[r²SCAN+rVV10] NbAs (I41md): average volume per atom = 17.4 Å3/atom [lab value: volume = 17.39 Å³/atom (diffraction)]
[DFT (r2SCAN)] Ag2KAs (I41/amd): average volume per atom = 31.9 Å3/atom
[r²SCAN+U] KMnSe2O6 (P-1): average volume per atom = 15.7 Å3/atom
[DFT (PBE)] orthorhombic NiLuO3: average volume per atom = 10.5 Å3/atom [lab value: NiLuO3 (P21/c): volume = 10.31 Å³/atom (diffraction)]